{"compound": "ordered Cs0.5Na0.5S", "space_group": "Imm2", "method": "HSEsol", "calculated direct band gap [eV]": 2.684}
{"compound": "PoSe2", "space_group": "C2/m", "method": "DD-r²SCANH", "calculated direct band gap [eV]": 1.418}
{"compound": "SnTe2", "space_group": "Fdd2", "method": "DFT-PBEsol", "calculated direct band gap [eV]": 0.479}
{"compound": "Cd2Be2S3Se", "space_group": "Amm2", "system": "at a pressure of 5 GPa", "method": "CAM-B3LYP", "calculated direct band gap [eV]": 5.451}
{"compound": "rhombohedral LaAlO3", "space_group": "R-3c", "system": "-1% uniaxial strain along [11-20]", "experiment": "unstrained LaAlO3 (perovskite, R-3c): band gap = 5.6 eV", "method": "DD-PBE0", "calculated direct band gap [eV]": 5.403}
{"compound": "ZrS2", "space_group": "R-3m", "system": "-1.5% biaxial strain in the (0001) plane", "method": "evGW0@r²SCAN", "calculated direct band gap [eV]": 2.833}
{"compound": "GaN", "space_group": "R3m", "experiment": "GaN (wurtzite, P63mc): band gap = 3.4 eV (optical)", "method": "DFT-HSE06", "calculated direct band gap [eV]": 3.081}
{"compound": "1T-ZrSe2", "space_group": "P-3m1", "experiment": "smallest direct gap = 1.61 eV", "method": "rev-vdW-DF2", "calculated direct band gap [eV]": 1.056}
{"compound": "Ga3P2Sb", "space_group": "Imm2", "experiment": "Ga3P2Sb (alloy, F-43m): band gap = 1.7 eV (film, spectroscopic ellipsometry)", "method": "DFT-HSE06", "calculated direct band gap [eV]": 1.482}
{"compound": "Ga5Al3P5As3", "space_group": "P3m1", "system": "in the unit cell of In5Al3P5As3", "method": "DFT-HSE06", "calculated direct band gap [eV]": 1.196}
{"compound": "half-Heusler TiPdGe", "method": "MS2", "calculated direct band gap [eV]": 1.592}
{"compound": "HgCdSe2", "space_group": "R3m", "method": "DFT-HSE06", "calculated direct band gap [eV]": 0.476}
{"compound": "GaAlB2P4", "space_group": "Amm2", "method": "HISS+SOC", "calculated direct band gap [eV]": 1.770, "directionally averaged hole effective mass (harmonic mean) [m0]": 0.295}
{"compound": "AgPN2", "space_group": "I-42d", "system": "at a pressure of 12 GPa", "method": "ωB97X", "calculated direct band gap [eV]": 9.652}
{"compound": "SnGe3Se3Te", "space_group": "Pm", "system": "(001) plane strained biaxially by -2.4%, remaining dimensions unchanged", "method": "DFT (LDA)", "calculated direct band gap [eV]": 0.401}
{"compound": "CsO", "space_group": "Cmce", "method": "DD-r²SCANH+SOC", "calculated direct band gap [eV]": 4.828}